Computed values

crystal  space group  case  method  volume [Å3/atom]  experiment
Hf2ZrSSe5  P3m1  -  MACE-MPA-0+D3(BJ) (machine-learned potential)  23.8  -
monoclinic Ge₃Si₁₃  No. 8  -0.8% (001) biaxial strain  Tersoff (force field)  20.3  -
rhombohedral GaBP₂  No. 160  -  PET-OMat-S+D3(BJ) (machine-learned potential)  15.6  -
rhombohedral Sc₄InN₅  No. 166  +1% [112̄0] uniaxial strain  LDA  11.3  -
β-LiAl  No. 227  pressurized to 12 GPa  MS2  13.4  -
AuCu3-type ThSn₃  No. 221  -1% (001) biaxial strain  r2SCAN  26.5  unstrained ThSn3 (Pm-3m): volume = 26.31 Å³/atom (diffraction)
hexagonal TaSSe  No. 187  -  PBE+D3(BJ)  19.6  -
hexagonal TaInS₂  No. 187  -  PET-OMAD-S (machine-learned potential)  20.1  -
monoclinic Nb₃WO₈  No. 10  -2% (001) biaxial strain  r2SCAN  11.4  -
rhombohedral LiAgCl₂  No. 166  -1.6% [11̄00] uniaxial strain  SevenNet-l3i5 (machine-learned potential)  19.8  -
cubic Co₇Zn₆Ge₂  No. 227  -  PBE  12.5  -
hexagonal TiMoN₂  No. 174  +2% [112̄0] uniaxial strain  r2SCAN  10.6  -
ZnSiO₃ ilmenite  -  -  rigid-ion Morse (force field)  9.1  ZnSiO3 (C2/c): volume = 11.05 Å³/atom (diffraction)
orthorhombic Cu₂InAlO₄  No. 44  -1% (100) biaxial strain  PBEsol  11.6  -
tetragonal ScCuMn₂S₄  No. 123  pressurized to 4 GPa  MACE-MPA-0 (machine-learned potential)  15.5  -
hexagonal Cu₆ZnGe  No. 187  -  PBEsol  12.1  -
W2NbReS8  P3m1  -  PBE+D3(BJ)  17.5  -
InGaAl2P4  Pm  -  PET-MAD-S 1.6 (machine-learned potential)  21.7  -
rhombohedral LuSbO₃  No. 148  -  r2SCAN  15.2  -
monoclinic CdHg₂S₃  No. 8  -3% (100) biaxial strain  PET-MAD-S 1.6+D3(BJ) (machine-learned potential)  24.7  -
tetragonal LaAlO₃  No. 140  +3% [001] uniaxial strain  PET-MAD-S 1.6 (machine-learned potential)  11.0  unstrained LaAlO3 (Pm-3m): volume = 11.08 Å³/atom (diffraction)
orthorhombic TaTiRu₂Co₂  No. 44  -  SevenNet-l3i5 (machine-learned potential)  13.9  -
orthorhombic Pb₃CdTe₄  No. 74  -  PET-OMat-S (machine-learned potential)  33.9  -
monoclinic Ag  No. 12  +2.4% (001) biaxial strain  SCC-DFTB (tight binding)  19.3  unstrained Ag (Fm-3m): volume = 17.06 Å³/atom (diffraction)
WTiSSe3  P3m1  -  r²SCAN+D3(BJ)  20.5  -
orthorhombic SnPbGe₂  No. 31  -2% (001) biaxial strain  r2SCAN  29.6  -
tetragonal TaW₂  No. 139  -  PBEsol  16.2  -
trigonal TaWS₂Se₂  No. 156  +1% (0001) biaxial strain  PBE+D3(BJ)  19.7  -
Al2NP  P3m1  -1.5% biaxial strain in the (0001) plane  PET-OMat-S (machine-learned potential)  14.9  -
orthorhombic SiTeO₄  No. 65  pressurized to 20 GPa  PBE  10.3  -
NaSbBr2Cl2  Pm  +3% biaxial strain in the (100) plane  PBE+D3(BJ)  30.4  -
monoclinic W₃MoS₅Se₃  No. 8  -  PBE+D3(BJ)  18.3  -